Simulation summary

sX-LDA run on ordered GeS₀.₂₅Se₀.₇₅ (No. 11) finished: calculated band gap = 1.27 eV [experiment: GeS0.25Se0.75 (alloy, Pnma): band gap 1.27 eV (nanostructure, diffuse reflectance)]
HSE06 run on Mg₃Pd₂In (No. 123) finished: calculated band gap = 0.00 eV